Simulation summary

r2SCAN predicts that monoclinic CuGa₃P₂S₂ (space group Pm) (temperature: 300, grain: 20) has a lattice thermal conductivity along c at 300 K by the Boltzmann equation in r2SCAN of 12.08 W/(m K).
r2SCAN gives orthorhombic ZrSn₃O₈ (space group Pmmm) (temperature: 300, grain: 1000) a lattice thermal conductivity along c at 300 K by the Boltzmann equation in r2SCAN of 42.34 W/(m K).
r²SCAN+rVV10 gives rhombohedral ordered MgSe₀.₅S₀.₅ (space group R-3m) (temperature: 300) a lattice thermal conductivity along c at 300 K by the Boltzmann equation in r2SCAN of 5.95 W/(m K).
Experimentally, GeO2 (P42/mnm) has a thermal conductivity of 52.9 W/(m K) (film, 1100 nm, along c, 300 K, time-domain thermoreflectance). r2SCAN gives rutile GeO2 (space group P42/mnm) (temperature: 300) a lattice thermal conductivity along c at 300 K by the Boltzmann equation in r2SCAN of 62.25 W/(m K).
r2SCAN gives monoclinic La₂ScAlO₆ (space group P2₁/c) (temperature: 300) a lattice thermal conductivity along c at 300 K by the Boltzmann equation in r2SCAN of 4.02 W/(m K).
r²SCAN+rVV10 gives AgAl3Sb2Te2 (space group P-4m2) (temperature: 300) a lattice thermal conductivity along c at 300 K by the Boltzmann equation in r2SCAN of 1.33 W/(m K).
r²SCAN+rVV10 gives orthorhombic lithium scandium oxide (space group Pnma) (temperature: 300, grain: 20) a lattice thermal conductivity along c at 300 K by the Boltzmann equation in r2SCAN of 5.38 W/(m K).
r2SCAN gives hexagonal WB₃As₅ (space group P6₃mc) (temperature: 300) a lattice thermal conductivity along c at 300 K by the Boltzmann equation in r2SCAN of 26.75 W/(m K).
r2SCAN predicts that AuScO2 (space group R-3m) (temperature: 300) has a lattice thermal conductivity along c at 300 K by the Boltzmann equation in r2SCAN of 22.25 W/(m K).
r²SCAN+rVV10 predicts that rhombohedral Cu₆HfTaTe₇I (space group R3m) (temperature: 300) has a lattice thermal conductivity along c at 300 K by the Boltzmann equation in r2SCAN of 1.86 W/(m K).
r²SCAN+rVV10 gives chalcopyrite MgSnSb₂ (temperature: 300) a lattice thermal conductivity along c at 300 K by the Boltzmann equation in r2SCAN of 7.85 W/(m K).
r²SCAN+rVV10 predicts that orthorhombic SiTeS (space group I2₁2₁2₁) (temperature: 300) has a lattice thermal conductivity along c at 300 K by the Boltzmann equation in r2SCAN of 4.82 W/(m K).